DFT results

Task: estimate the HSE06 result for NaTeO2Cl [P2_1/m].
Answer: calculated band gap 4.4 eV

Task: estimate the r²SCAN result for FeCr3S6 [R3].
Answer: largest atomic moment 3.40 μB, magnetisation 0.25 T and lead of parallel spins over the best other order -145 meV per magnetic atom

Task: estimate the r²SCAN result for NaGaTi2O6 [Pmm2].
Answer: volume 13 Å³/atom

Task: estimate the PBE result for Ir2EuSi2 [I4/mmm].
Answer: magnetic moment 1.4 μB/atom

Task: estimate the r²SCAN result for Mn5PtSn2 [P-4m2].
Answer: largest atomic moment 4.01 μB, magnetisation 0.95 T, size of the spin polarisation at Fermi level 25 % and lead of parallel spins over the best other order -54 meV per magnetic atom

Task: estimate the r²SCAN result for CaAu4In2 [Fmmm].
Answer: volume 21 Å³/atom

Q: What does r²SCAN give for MgB2C2 [Cmce]?
A: The volume is 10 Å³/atom.

Q: What does r²SCAN give for bismuth(III) oxide [R-3c] (no spin)?
A: The volume is 16 Å³/atom.
As measured, Bi2O3 (P-421c) has a volume of 16.88 Å³/atom (diffraction).

Q: What does r²SCAN+rVV10 give for UKS2 [R-3m]?
A: The density is 5.34 g/cm³, the energy above competing phases is -33 meV/atom, the cohesive energy is 5.05 eV/atom and the states at Fermi level is 0.11 per eV per atom.

Q: What does PBE give for EuRh3B [Pm-3m]?
A: The formation energy is -0.5 eV/atom.

Q: What does r²SCAN+U give for Mo3FeO6 [Pc]?
A: The density is 6.20 g/cm³.

Q: What does r²SCAN give for Ba5Fe11O23B [P1]?
A: The density is 4.79 g/cm³, the energy above competing phases is 21 meV/atom and the cohesive energy is 5.48 eV/atom.

Q: What does PBE give for Hf2Fe3Sb2 [R3m]?
A: The volume is 16 Å³/atom.

Task: estimate the r²SCAN+rVV10 result for Li5NS [I4_1md].
Answer: formation energy -0.8 eV/atom

Q: What does r²SCAN give for Pa2CrBaCN4 [Immm]?
A: The largest atomic moment is 1.42 μB, the magnetisation is 0.14 T, the size of the spin polarisation at Fermi level is 24 % and the lead of parallel spins over the best other order is 7.4 meV per magnetic atom.

Task: estimate the a Pourbaix diagram (r²SCAN, with tabulated energies of ions and oxides) result for Bi2ThO3Se2 [P4/nmm].
Answer: largest share of its atoms other than O and H that dissolve or leave as gas at pH 1 from −0.7 to 0.7 V 100 %, volume of the solids with oxygen that it turns into where it is least stable at pH 1 from −0.7 to 0.7 V, over its own 0.0 and largest driving force to decompose in water at pH 1 from −0.7 to 0.7 V 0.61 eV per atom

Task: estimate the r²SCAN result for Rh3B [P6_322].
Answer: volume 12 Å³/atom

Q: What does r²SCAN give for Mn2Co6C [Pm-3m]?
A: The magnetic moment is 1.8 μB/atom.

Task: estimate the r²SCAN result for V4SeS3 [P63/mmc].
Answer: largest atomic moment 2.29 μB, magnetisation 0.00 T and lead of parallel spins over the best other order -311 meV per magnetic atom

Q: What does r²SCAN give for Zr3Te [I-4]?
A: The density is 7.25 g/cm³, the energy above competing phases is -20 meV/atom, the cohesive energy is 5.41 eV/atom and the states at Fermi level is 0.70 per eV per atom.

Task: estimate the HSEsol result for Sr2SiSe4 [Pnma].
Answer: formation energy -1.5 eV/atom

Q: What does r²SCAN give for Ir2CdSe4 [Fd-3m] (no spin)?
A: The bulk modulus is 99 GPa.

Task: estimate the r²SCAN+rVV10 result for TlSO2Br [Pmmn].
Answer: volume 23 Å³/atom

Task: estimate the HSE06 result for TlBr [R-3].
Answer: calculated band gap 2.9 eV
As measured, TlBr (cubic, Pm-3m) has a band gap of 2.68 eV (298 K).